Simulation summary

## trigonal Ti$_2$Si$_2$WC$_5$ (No. 156)
HSE12s results
calculated band gap: 0.00 eV

## SrCuO2 (Cmcm)
HSE06 results
calculated band gap: 0.00 eV
measured: band gap 1.42 eV (single crystal, 300 K, polarized absorption)